Simulation summary

Task: estimate the PBE result for fluorite-type Ga$_2$Pt (+0.8% (001) biaxial strain).
Answer: calculated band gap 0.00 eV
In the lab, unstrained Ga2Pt (CaF2 type, Fm-3m) shows a band gap of 0 eV (a metal, no gap).

Q: What does HSE06@PBE give for MgSe$_2$Sr (R-3m) (+0.75% (0001) biaxial strain)?
A: The calculated band gap is 3.20 eV.

Task: estimate the PBE result for LuNi2B2C (I4/mmm).
Answer: calculated band gap 0.00 eV
When it is measured, the band gap is 0 eV (a metal, no gap).

Q: What does PBEsol give for Hf$_2$O$_6$PbSr (Fm-3m)?
A: The calculated band gap is 3.07 eV.

Task: estimate the HSE03 result for cubic perovskite CsCaF3 (Pm-3m).
Answer: calculated band gap 8.94 eV

Task: estimate the LDA result for lithium hydride (Fm-3m) (uniaxial [110] strain of -1.5%).
Answer: calculated band gap 2.52 eV

Q: What does PBEsol give for KI (Pm-3m)?
A: The calculated band gap is 3.29 eV.
In the lab, KI (phase not stated) shows a band gap of 6.5 eV (77 K).

Q: What does r2SCAN give for Ca3ZnF8 (Cmmm)?
A: The calculated band gap is 5.91 eV.

Task: estimate the WC result for IrO$_4$W (Pmmm).
Answer: calculated band gap 0.00 eV

Q: What does rVV10 give for AlGaTi$_2$ (P4/mmm) (uniaxial [110] strain of +1.5%)?
A: The calculated band gap is 0.00 eV.

Task: estimate the GW (G₀W₀@PBE) result for AsKSn (P6$_3$mc).
Answer: calculated band gap 0.55 eV
In the lab, it shows a band gap of 0.65 eV (powder, diffuse reflectance).

Q: What does LDA give for ZrPtS4 (P2/m)?
A: The calculated band gap is 0.38 eV.

Task: estimate the r2SCAN0 result for beta-moly disilicide.
Answer: calculated band gap 1.34 eV

Task: estimate the PBE0@PBE result for BeBr2 (Ibam).
Answer: calculated band gap 7.28 eV

Q: What does r2SCAN give for HgPb$_2$Sn (Cm) (P = 4.5 GPa)?
A: The calculated band gap is 0.00 eV.

Q: What does r2SCAN+D3(BJ) give for potassium niobium oxide (P4mm) (uniaxial [100] strain of +2.4%, laterally clamped)?
A: The calculated band gap is 1.94 eV.

Task: estimate the HSE06@PBE result for LaO$_6$RbSrW (F-43m).
Answer: calculated band gap 4.26 eV

Task: estimate the HSE06@PBE result for LaLuO3 (P3m1) (-1.6% biaxial strain in the (0001) plane).
Answer: calculated band gap 6.05 eV
In experiments on unstrained LaLuO3 (perovskite, Pnma), the optical gap is 5.6 eV.

Task: estimate the PBEsol result for MoNbO$_4$ (Cmmm).
Answer: calculated band gap 0.00 eV

Task: estimate the HSE06@PBE result for MoSe$_2$Te$_2$W (P-6m2) (-0.5% (0001) biaxial strain).
Answer: calculated band gap 1.04 eV

Q: What does PBEsol+D3(BJ) give for In$_4$NP$_2$Sb (R3m) (+1% (0001) biaxial strain)?
A: The calculated band gap is 0.00 eV.

Q: What does PBEsol give for SbZn$_2$ (P4/nmm)?
A: The calculated band gap is 0.00 eV.

Q: What does LDA give for Pb$_4$Se$_4$SnTe (R3m) (-0.75% (0001) biaxial strain) (remark: doubtful: the gap is so narrow that the bands may be crossed or inverted)?
A: The calculated band gap is 0.07 eV.
Measurements on unstrained Pb4Se4SnTe (alloy, Fm-3m) find a band gap of 0.14 eV (300 K, handbook value).

Q: What does PBEsol give for Al$_2$BaNb$_2$O$_{12}$Pb$_3$ (I4mm)?
A: The calculated band gap is 1.06 eV.